Simulation summary

We ran revTPSS on zinc-blende GaSb (F-43m) and found that its volume is 28.7 Å³/atom. We ran Stillinger-Weber (force field) on Hg4SeTe3 (R3m) (-3% biaxial strain in the (0001) plane) and found that its volume is 31.2 Å³/atom. We ran PBE+D3(BJ)-ATM on NaLiTe2 (P3m1) and found that its volume is 27.4 Å³/atom. We ran MS2 on CoCuSn2 (P-3m1) (-2.4% biaxial strain in the (11-20) plane) and found that its volume is 16.7 Å³/atom. When ZrNbO4 (P-4m2) is calculated with GGA-PBE, the volume is 11.1 Å³/atom. When InGa2P2Bi (P3m1) is calculated with DFT-LDA, the volume is 24.8 Å³/atom. We ran GGA-PBEsol on ScPb2PS6 (Fm-3m) and found that its volume is 20.5 Å³/atom. When TiSi (titanium monosilicide) (Cmmm) (+1.5% biaxial strain in the (010) plane) is calculated with GGA-PBEsol, the volume is 14.3 Å³/atom. When TiSiC2 (P3m1) is calculated with GGA-PBE, the volume is 11.8 Å³/atom. We ran DFT-LDA on PtSeTe (P3m1) and found that its volume is 21.3 Å³/atom. When Ti2NiAl3 (Pmm2) is calculated with MACE-MPA-0 (machine-learned potential), the volume is 14.9 Å³/atom. When Cu2AgSn (Fm-3m) is calculated with GGA-PBEsol, the volume is 15.3 Å³/atom. We ran SevenNet-l3i5+D3(BJ) (machine-learned potential) on Li2ZrN2 (lithium zirconium nitride) (P-3m1) and found that its volume is 10.0 Å³/atom. We ran PET-MAD-S 1.6 (machine-learned potential) on SnSi5Ge6 (P3m1) and found that its volume is 22.5 Å³/atom. We ran MACE-MPA-0 (machine-learned potential) on Zn2TiSiO6 (R3) and found that its volume is 9.7 Å³/atom. We ran PET-OMat-S (machine-learned potential) on KCu2NbSe4 (Ama2) (at 4 GPa) and found that its volume is 23.4 Å³/atom. In the lab, KCu2NbSe4 (Ama2) at ambient pressure shows a volume of 25.42 Å³/atom (diffraction). When Si3C2Ge (Pm) is calculated with GGA-PBE, the volume is 13.5 Å³/atom. When Si4GeSn3 (Cm) is calculated with r²SCAN, the volume is 25.6 Å³/atom. We ran GGA-PBE on TiMn2 (P63/mmc) (+2% biaxial strain in the (0001) plane) and found that its volume is 12.9 Å³/atom. Experiment gives unstrained TiMn2 (P63/mmc) a volume of 13.27 Å³/atom (diffraction). We ran DFT-LDA on MnTe (manganese telluride) (P63/mmc) and found that its volume is 21.5 Å³/atom. Experiment gives MnTe (Fm-3m) a volume of 26.73 Å³/atom (diffraction). When MnGeO3 (manganese metagermanate) (R3c) (at 7.5 GPa) is calculated with GGA-PBEsol (remark: not the ground state), the volume is 9.6 Å³/atom. In experiments on MnGeO3 (Pbca) at ambient pressure, the volume is 12.07 Å³/atom (diffraction). We ran r²SCAN on Sn3As4 (P63/m) and found that its volume is 32.9 Å³/atom. When Ti6AlInC2 (Pmma) is calculated with GGA-PBEsol, the volume is 14.5 Å³/atom. When Sb2RuFeO6 (C2/m) (at 20 GPa) is calculated with PET-OMat-S (machine-learned potential), the volume is 11.1 Å³/atom.